Calculations on c-BN (temperature: 300, grain: 20) with DFT (r2SCAN) yield a LTC in the direction of easiest heat flow at 300 K from the phonon Boltzmann equation at the r2SCAN level of 849.81 W/m-K, an isotopically pure average lattice thermal conductivity at 300 K (r2SCAN, BTE) of 1879.86 W/m-K, a four-phonon scattering rate of heat-carrying phonons normalized to their total rate at 300 K (Boltzmann equation, r2SCAN functional) of 0.6 %, a r2SCAN BTE mean free path Λ<sub>50</sub> at 50% thermal conductivity accumulation at 300 K of 316.5 nm, a phononic thermal conductivity κ<sub>ph</sub> parallel to the crystallographic a axis at 300 K from the BTE at the r2SCAN level of 849.81 W/m-K and a κ<sub>L</sub> along b at 300 K (r2SCAN, phonon BTE) of 849.81 W/m-K. In the lab, it shows a thermal conductivity of 7.4 W/(cm K), or 740 W/(m K) (zincblende).
Calculations on ScSbTe<sub>3</sub> (Fddd) (temperature: 300) with DFT (r2SCAN) yield a LTC in the direction of easiest heat flow at 300 K from the phonon Boltzmann equation at the r2SCAN level of 1.52 W/m-K, an isotopically pure average lattice thermal conductivity at 300 K (r2SCAN, BTE) of 1.36 W/m-K, a four-phonon scattering rate of heat-carrying phonons normalized to their total rate at 300 K (Boltzmann equation, r2SCAN functional) of 8.2 %, a r2SCAN BTE mean free path Λ<sub>50</sub> at 50% thermal conductivity accumulation at 300 K of 34.5 nm, a phononic thermal conductivity κ<sub>ph</sub> parallel to the crystallographic a axis at 300 K from the BTE at the r2SCAN level of 1.48 W/m-K and a κ<sub>L</sub> along b at 300 K (r2SCAN, phonon BTE) of 1.52 W/m-K.
Calculations on In<sub>2</sub>Sc<sub>3</sub>Te<sub>6</sub> (C2/m) with r2SCAN+rVV10, for the best-conducting or the mean polarisation (remark: above a zero of ε1 at 0.58 eV that is too damped to count) yield a lowest plasmon energy (best-conducting or mean polarization) of 15.21 eV.
Calculations on Hf<sub>5</sub>Ga<sub>2</sub>Sc<sub>2</sub>O<sub>16</sub>(100) (C2/m) with DFT (r2SCAN) yield a γ<sub>surf</sub> of 1.05 J/m^2.
Calculations on Pd2AgHg (Pmmm) with DFT (r2SCAN) yield a ρ of 12.90 g/cm³, a cohesive energy E<sub>c</sub> of 3.05 eV per atom and a DOS at E<sub>F</sub> of 0.229 per eV per atom.
With DFT (r2SCAN), we obtain for Zr<sub>5</sub>S<sub>8</sub> (R-3m) a ρ of 4.30 g/cm³, an energy relative to the most stable decomposition products of -5 meV per atom, a cohesive energy E<sub>c</sub> of 5.86 eV per atom and a DOS at E<sub>F</sub> of 0.36 per eV per atom.
With r2SCAN+U, we obtain for WTi<sub>3</sub>O<sub>8</sub> (P2/m) a net magnetization of 0.00 μ_B/atom.
With DFT (r2SCAN), we obtain for Co<sub>3</sub>Mn (I4/mmm) a largest local moment of 3.34 μB, a saturation magnetization of 2.29 T, an abs(P(E<sub>F</sub>)) of 64 % and a min(E<sub>non</sub>-FM) − E<sub>FM</sub> of 251 meV per magnetic atom. Experiment gives Co0.75Mn0.25 (alloy, Fm-3m) an ordered moment of 0.6 μB (for Co, average moment) and a saturation moment per atom of 0.5 μB (magnetisation).
With r2SCAN+U, we obtain for beta-MnO<sub>2</sub> (P4<sub>2</sub>/mnm) a largest local moment of 2.52 μB, a saturation magnetization of 0.00 T and a min(E<sub>non</sub>-FM) − E<sub>FM</sub> of -31 meV per magnetic atom. Experiment gives it an ordered moment of 2.34 μB (for Mn).
With hybrid DFT (HSE06), we obtain for KCuS2 (P4/mbm) a calculated direct gap E<sub>g</sub>^dir of 1.90 eV.
With phonons alone in r2SCAN, at 300 K, we obtain for Ru2Si (Pnma) (spin-orbit: if heavy) a phonon contribution to the electrical resistivity at 300 K of 39.04 μΩ·cm and a r2SCAN electron mean free path at 300 K, including any spin-orbit correction of 3.6 nm.
With G₀W₀@r2SCAN, with spin-orbit coupling where it matters, averaged at 300 K, over all directions, we obtain for kyanite-type Al<sub>2</sub>GeO<sub>5</sub> (P-1) (start: r²SCAN, carriers: holes) an average effective mass of holes in one-shot GW of 2.48 mₑ.